Ba3BiO (space group Pm-3m), (111)-plane biaxial strain: +1%; DFT (PBEsol); atomic volume: 31.3 Å³ per atom
PSiF7 (space group P-1); r²SCAN+rVV10+SOC; atomic volume: 13.6 Å³ per atom
La3Cu4Sn4 (space group I-43m); PET-OMat-S (machine-learned potential); atomic volume: 23.6 Å³ per atom
LuAu4 (space group C2/m); DFT (PBEsol); atomic volume: 18.0 Å³ per atom
ZnCdTe2 (space group P-4m2), -3% uniaxial strain along [110]; DFT (PBEsol); atomic volume: 30.8 Å³ per atom
VSn2Se6 (space group C2/m); r²SCAN+D3(BJ); atomic volume: 24.2 Å³ per atom
HfNb6P4 (space group P-6m2); MACE-MPA-0 (machine-learned potential); atomic volume: 16.2 Å³ per atom
HfZrNi2Au (space group Cmmm), -1% biaxial strain in the (001) plane; PET-OMat-S (machine-learned potential); atomic volume: 16.2 Å³ per atom
rock-salt zirconium nitride (space group Fm-3m); r2SCAN meta-GGA; atomic volume: 12.1 Å³ per atom [expt.: volume 11.99 Å³/atom (diffraction)]
InGaAl2P4 (space group R3m); SevenNet-l3i5 (machine-learned potential); atomic volume: 22.1 Å³ per atom
MgAuP (space group P63/mmc); vdW-DF2; atomic volume: 20.4 Å³ per atom
ordered In0.875Al0.125Sb (space group Pmm2), uniaxial [001] strain of -3%; DFT (PBEsol); atomic volume: 25.9 Å³ per atom
CdS (space group P3m1); mBEEF; atomic volume: 25.8 Å³ per atom [expt.: CdS (F-43m): volume 24.81 Å³/atom (diffraction)]
Cd8SeS3Te4 (space group C2); r2SCAN meta-GGA; atomic volume: 30.4 Å³ per atom
PdAuSb2 (space group P-3m1), under an applied pressure of 4 GPa; MACE-MPA-0 (machine-learned potential); atomic volume: 21.9 Å³ per atom
Hf4Ta4MnFe7 (space group P-43m); r2SCAN meta-GGA; atomic volume: 14.8 Å³ per atom
RuPd3Ge4 (space group Pm), (001)-plane biaxial strain: +3%; r2SCAN meta-GGA; atomic volume: 16.2 Å³ per atom
CrRuPd6 (space group P4/mmm); PET-OMat-S (machine-learned potential); atomic volume: 14.8 Å³ per atom
Ba3In2As2P2 (space group Cm), (001)-plane biaxial strain: -0.75%; DFT (PBEsol); atomic volume: 29.1 Å³ per atom
Ga6AsBi5 (space group C222); PET-MAD-S 1.6 (machine-learned potential); atomic volume: 30.4 Å³ per atom
HgI (space group I4/mmm); r²SCAN+rVV10; atomic volume: 35.5 Å³ per atom [expt.: volume 34.92 Å³/atom (150 K, diffraction)]
Ag8Ga (space group I4/mmm); DFT (PBEsol); atomic volume: 16.5 Å³ per atom
Sr3Ta2TiO9 (space group P-3m1), -0.8% uniaxial strain along [11-20]; DFT-LDA; atomic volume: 12.2 Å³ per atom
Zn7HgSe7Te (space group P3m1), uniaxial [0001] strain of -1%; r2SCAN meta-GGA; atomic volume: 24.1 Å³ per atom
Nb5Se4 (space group I4/m); DFT (PBEsol); atomic volume: 18.4 Å³ per atom
Fe5Co3NiPd (space group Cm); SevenNet-0 (machine-learned potential); atomic volume: 11.8 Å³ per atom
KRb3Li4Te4 (space group Pmm2); PBEsol+D4; atomic volume: 30.1 Å³ per atom
SnGe7C2 (space group I-4m2), -0.75% uniaxial strain along [100]; DFT (PBEsol); atomic volume: 18.9 Å³ per atom
Pb4MgS5 (space group I4); r2SCAN meta-GGA; atomic volume: 25.2 Å³ per atom
BaSr2Cu4 (space group Immm); PET-OMat-S (machine-learned potential); atomic volume: 26.9 Å³ per atom
Hf2Ti2In2AlGa (space group Pmm2); SevenNet-0 (machine-learned potential); atomic volume: 18.9 Å³ per atom
zinc-blende HgSe (space group F-43m); r2SCAN meta-GGA; atomic volume: 29.7 Å³ per atom [expt.: volume 27.98 Å³/atom (diffraction)]